Q: What does r2SCAN meta-GGA give for Fe4As3PSe4 (#1) (P1-type order, 50% pairs of dissimilar atoms)?
A: The volume is 15.4 Å³/atom.

Q: What does SCAN+rVV10 give for BaScSiF (P4/nmm)?
A: The volume is 24.7 Å³/atom.

Task: estimate the DFT (PBEsol) result for Sn3As4 (P-43m) (at 2 GPa).
Answer: calculated band gap 0.35 eV

Task: estimate the mBEEF result for AsS (P63mc) (remark: doubtful).
Answer: density of states within about 0.2 eV of the Fermi level 0.835 states/eV per atom

Q: What does PET-OMat-S (machine-learned potential) give for Hg4Mg2Se4TeS (#8)?
A: The bulk modulus is 41 GPa.

Task: estimate the DFT (PBEsol) result for Fe3Sn (P63/mmc).
Answer: volume 13.2 Å³/atom
In the lab, Fe3Sn (P63/mmc) shows a volume of 13.98 Å³/atom (diffraction).

Task: estimate the r2SCAN meta-GGA result for Ga2Cu3Ni3 (#47).
Answer: shear modulus (Hill average) 75.80 GPa, Young's modulus (Hill average) 199.2 GPa, Poisson's ratio (Hill average) 0.314, longitudinal speed of sound in a polycrystal 5.532 km/s, transverse speed of sound in a polycrystal 2.881 km/s and elastic Debye temperature 425.2 K

Q: What does DFT (PBEsol) give for AgFr2Cl6 (#225) (pressurized to 3 GPa)?
A: The volume is 25.6 Å³/atom.

Q: What does r2SCANh give for Mg3S2Se (#8) (remark: doubtful: it includes the strain energy of another functional's geometry)?
A: The energy relative to the Cc order is 2.607 meV/atom.

Q: What does HSE06 hybrid DFT give for LuCsTe2 (#194)?
A: The calculated smallest direct gap is 2.762 eV, the shear modulus (Hill average) is 17.34 GPa, the Young's modulus (Hill average) is 43.34 GPa, the elastic constant C11 is 50.25 GPa, the elastic constant C12 is 17.56 GPa and the elastic constant C13 is 17.05 GPa.

Q: What does HSE06+D3 give for VMoReSe5Te (#8) (+5.4% shear deformation between [010] and [100])?
A: The calculated smallest direct gap is 1.354 eV, the energy relative to the unstrained cell is 5.266 meV/atom and the shear stress is 1.491 GPa.

Q: What does PBEsol+U+SOC give for MnGe4Te5 (I4) (remark: not the ground state)?
A: The largest spin moment on one atom is 4.482 μB and the largest orbital moment on one atom, in size is 0.018 μB.

Task: estimate the SevenNet-0 (machine-learned potential) result for Ni5Pt (#189).
Answer: lowest optical phonon at the zone centre (negative if imaginary) 107.7 cm⁻¹

Q: What does r2SCAN+rVV10 give for Ca2Co3Au (R-3m)?
A: The bulk modulus is 85 GPa.

Q: What does DFT (PBEsol) give for InAu6Sb (#139)?
A: The bulk modulus is 129 GPa.

Task: estimate the r2SCAN meta-GGA result for Mg6SeS2Te3 (#157) (+0.5% (0001) biaxial strain) (remark: doubtful).
Answer: hole mass (harmonic mean over directions) 0.522 m_e

Task: estimate the r2SCAN meta-GGA result for RuCeAsO (#129).
Answer: bulk modulus 106 GPa

Task: estimate the PBEsol+DMFT result for InPt2Cr (#123).
Answer: calculated band gap 0.00 eV

Task: estimate the DFT-LDA result for Ti2TaIr (Ama2).
Answer: density of states within about 0.2 eV of the Fermi level 1.023 states/eV per atom

Q: What does DFT (PBEsol) give for Al2Mg3Co6Si (#71) (pressurized to 4.5 GPa)?
A: The volume is 11.5 Å³/atom.

Task: estimate the DFT (PBEsol) result for manganese aluminium boride MAB phase (#65).
Answer: net moment 0.14 μB/atom

Task: estimate the r2SCAN meta-GGA result for Al3Co6MoHf2 (#123) (using the Ti2MoCo6Al3 cell parameters) (remark: doubtful).
Answer: net moment 0.42 μB/atom

Task: estimate the vdW-DF2 result for Mn2VSi (#123) (+3% (001) biaxial strain).
Answer: net moment 0.23 μB/atom

Q: What does DFT-LDA give for sodium hydroselenide (#11)?
A: The elastic Debye temperature is 244.2 K.

Task: estimate the DFT (PBEsol) result for CaPdZnGa2 (I-4m2) (at 2.5 GPa).
Answer: volume 17.9 Å³/atom

Task: estimate the PET-OMat-S (machine-learned potential) result for MoC (P63/mmc).
Answer: energy of formation -0.03 eV/atom
In the lab, MoC (phase not stated) shows a formation enthalpy of -28.5 kJ/mol, or -0.148 eV/atom (298.15 K).

Q: What does DFT-LDA give for SnMg2SiN4 (#82)?
A: The volume is 12.0 Å³/atom.

Task: estimate the r2SCAN+D3(BJ) result for CuAu-I ordered In0.5Ga0.5As (#115) (remark: doubtful: it includes the strain energy of another functional's geometry).
Answer: energy relative to the Cmmm structure -604.3 meV/atom

Q: What does r2SCAN meta-GGA give for HgMgCa2As4 (#119)?
A: The density is 5.528 g/cm³, the mean distance to the nearest neighbour is 2.857 Å, the lattice constant a is 4.086 Å, the lattice constant c is 21.76 Å and the mean distance from the Ca site to its 8 nearest neighbours is 3.127 Å.

Task: estimate the HSE06 hybrid DFT result for Ta4MoSi3C8 (P3m1).
Answer: calculated band gap 0.00 eV

Task: estimate the r2SCAN+SOC result for ordered Sr0.25Ca0.75Cu (#156) (under uniaxial strain of +2% in the [1-100] direction).
Answer: calculated band gap 0.00 eV

Q: What does PET-OMat-S (machine-learned potential) give for Pb4CdS3Se2 (I4mm)?
A: The energy of formation is -0.53 eV/atom.